First-principles data

crystal & space group & case & theory & remark & result & expt. \\
\hline
Pd$_2$MnSb & P4/mmm & spins alternating (110) planes & PW91 & - & magnetization M 0.00 Bohr magnetons per atom & Pd2MnSb (L21): saturation moment per atom 1.1 μB (spontaneous magnetisation at 4.2 or 5 K) \\
Ni$_4$Pt$_3$Ge$_3$Si & P3m1 & +1.6% biaxial strain in the (0001) plane & r²SCAN & - & volume 14.3 Å³ per atom & - \\
Co$_2$GeSi & P2$_1$ & +2.4% uniaxial strain along [001] & r²SCAN & - & lowest zone-center optical phonon frequency (negative if imaginary) 114.7 cm-1 & - \\
GeTiO$_4$ & P$\bar{3}$m1 & P-3m1 order with 25% unlike pairs & SevenNet-0 (machine-learned potential) & - & volume 23.0 Å³ per atom & - \\
TaMnAl10 & P312 & - & PET-OMat-S (machine-learned potential) & - & K$_0$ 106 GPa & - \\
Zn$_3$Ti$_2$Sb$_4$ & P$\bar{4}$3m & at 1 GPa & rSCAN & - & magnetization M 0.22 Bohr magnetons per atom & - \\
SrCsBr$_3$ & Pnma & +3% biaxial strain in the (001) plane & PBE & - & electron effective mass m* 0.36 m₀ & - \\
K5NBr2 & P4/mmm & at 1 GPa & PBE+D3 & doubtful & mean density of states in a window of roughly ±0.2 eV centred on E$_F$ 0.159 states/eV per atom & - \\
AgIrMoTi & Pmm2 & - & LDA & - & mass density 12.41 g/cm³; avg. NN distance r$_{NN}$ 2.717 Å; a-axis length 2.781 Å; unit-cell edge length b 4.439 Å; length of lattice vector c 4.813 Å; average Ti-site bond length (12 nearest neighbors) 2.757 Å & - \\
CdPbF$_4$ & P4/mmm & +1.5% uniaxial strain along [110] & PBE & - & orientationally averaged effective hole mass (harmonic average) 2.401 m₀; energy relative to the unstrained structure 0.858 meV per atom; uniaxial stress (tension positive) 1.395 GPa & - \\
tetragonal InTlTe$_2$ & - & - & LDA & without LO-TO splitting & highest optical phonon frequency at Γ 187 cm-1 & - \\
AlIn$_3$SbAs$_3$ & P3m1 & - & PBE+D3 & - & c$_{44}$ 20.84 GPa; Hill-averaged Poisson ratio 0.294; calculated Vickers hardness (empirical relation) 3.656 GPa; polycrystalline longitudinal sound velocity 4.040 km/s; polycrystalline transverse sound velocity 2.181 km/s; θ$_D$ from elastic constants 235.2 K & - \\
cubic TiSrO$_3$ & - & at 4.5 GPa & PET-OMat-S (machine-learned potential) & - & volume 12.0 Å³ per atom & TiSrO3 (Pm-3m) at ambient pressure: volume 11.85 Å³/atom (diffraction) \\
PbFCl-type BaFCl & - & at 1.5 GPa & PBEsol & - & volume 21.8 Å³ per atom & BaFCl (P4/nmm) at ambient pressure: volume 23.56 Å³/atom (diffraction) \\
HfCrC & Pnma & on the lattice of HfMoC & PBE & - & avg. NN distance r$_{NN}$ 2.085 Å; average Cr-site bond length (3 nearest neighbors) 1.992 Å & - \\
CdSnSi2O7 & C2 & - & HSE06@PBE & - & calculated minimum vertical band gap 4.841 eV & - \\